Task: estimate the LDA result for rhombohedral Cs$_2$Pb$_2$O$_3$ in R$\bar{3}$m, #166.
Answer: bulk modulus 27 GPa

Task: estimate the GAM result for rhombohedral Ba$_2$YSbO$_6$ in R$\bar{3}$, #148.
Answer: bulk modulus 125 GPa

Task: estimate the PET-OMAD-S (machine-learned potential) result for beta-WB in Cmcm, #63.
Answer: bulk modulus 313 GPa
Measurements on WB (I41/amd) find a bulk modulus of 381 GPa (powder, radial X-ray diffraction in a diamond anvil cell to 36 GPa).

Q: What does PBEsol give for tetragonal CaMg$_2$NSb in P4/mmm, #123?
A: The bulk modulus is 73 GPa.

Q: What does PET-OMAD-S (machine-learned potential) give for marcasite FeS$_2$ in Pnnm, #58 (at 4 GPa)?
A: The bulk modulus is 176 GPa.
Measurements on FeS2 (marcasite, Pnnm) at ambient pressure find a bulk modulus of 146.5 GPa (298 K, DAC XRD compression).

Task: estimate the PBEsol result for Y3Al4Ge2 in P-62m.
Answer: bulk modulus 84 GPa

Q: What does PET-OMat-S+D3(BJ) (machine-learned potential) give for rhombohedral Bi$_2$S$_2$Se in R$\bar{3}$m, #166?
A: The bulk modulus is 37 GPa.

Task: estimate the PET-MAD-S 1.6 (machine-learned potential) result for trigonal InAl$_5$P$_4$As$_2$ in P3m1, #156.
Answer: bulk modulus 73 GPa

Q: What does PET-OMat-S (machine-learned potential) give for Cs2AuH5 in I4mm?
A: The bulk modulus is 10 GPa.

Q: What does PBEsol give for KNaLi2Be4P4 in C2/m?
A: The bulk modulus is 52 GPa.

Task: estimate the PBEsol result for tetragonal RePt$_8$ in I4/mmm, #139.
Answer: bulk modulus 298 GPa

Q: What does r2SCAN give for tetragonal ScZrGa in I4mm, #107?
A: The bulk modulus is 91 GPa.

Q: What does HSE06+D3(BJ) give for orthorhombic AlIn$_3$O$_4$Cl$_4$ in Fmm2, #42?
A: The bulk modulus is 43 GPa.

Q: What does SevenNet-0+D3(BJ) (machine-learned potential) give for ThSeF2 in Pmmn?
A: The bulk modulus is 100 GPa.

Q: What does SG4 give for TiMoN in P4/nmm?
A: The bulk modulus is 265 GPa.

Q: What does PBEsol give for tetragonal Rb$_2$CsTcO$_4$ in I$\bar{4}$, #82?
A: The bulk modulus is 27 GPa.

Task: estimate the PBEsol result for Mg3TlN in Pm-3m.
Answer: bulk modulus 74 GPa

Q: What does PBEsol give for trigonal WMoAl$_{10}$ in P312, #149?
A: The bulk modulus is 130 GPa.

Q: What does PBEsol give for trigonal HgZn$_3$S$_2$Te$_2$ in P3m1, #156?
A: The bulk modulus is 55 GPa.

Q: What does PBEsol give for orthorhombic Ca$_2$Hf$_3$ZrIr$_4$ in C222, #21?
A: The bulk modulus is 131 GPa.

Q: What does r2SCAN give for AuCu4Sn in F-43m?
A: The bulk modulus is 132 GPa.

Q: What does PET-OMat-S (machine-learned potential) give for LaRh2P2 in I4/mmm?
A: The bulk modulus is 98 GPa.

Q: What does PET-OMAD-S+D3(BJ) (machine-learned potential) give for tetragonal Ca$_2$GeSiN$_4$ in I$\bar{4}$, #82?
A: The bulk modulus is 134 GPa.

Q: What does PET-OMat-S (machine-learned potential) give for tetragonal Cu$_4$TiSe$_4$ in I$\bar{4}$2m, #121?
A: The bulk modulus is 59 GPa.

Q: What does PET-MAD-S 1.6+D3(BJ) (machine-learned potential) give for cubic Ca$_2$AgSb in Fm$\bar{3}$m, #225?
A: The bulk modulus is 42 GPa.

Q: What does PBEsol give for tetragonal BaGaInS$_4$ in P4/nbm, #125?
A: The bulk modulus is 33 GPa.

Task: estimate the PBEsol result for rhombohedral RbSrCaO$_6$I in R3, #146.
Answer: bulk modulus 59 GPa

Task: estimate the PET-OMat-S (machine-learned potential) result for tetragonal PtIr$_2$Cu in P4/mmm, #123.
Answer: bulk modulus 244 GPa

Q: What does PBEsol give for tetragonal AuNi$_2$In in I$\bar{4}$m2, #119?
A: The bulk modulus is 168 GPa.

Q: What does PET-MAD-S 1.6 (machine-learned potential) give for rhombohedral Zr$_2$ZnC in R$\bar{3}$m, #166?
A: The bulk modulus is 97 GPa.

Task: estimate the vdW-DF-cx result for Rb2CaCl4 in I4/mmm.
Answer: bulk modulus 24 GPa

Q: What does PBEsol give for orthorhombic HfRhSi$_2$ in Pmn2$_1$, #31?
A: The bulk modulus is 184 GPa.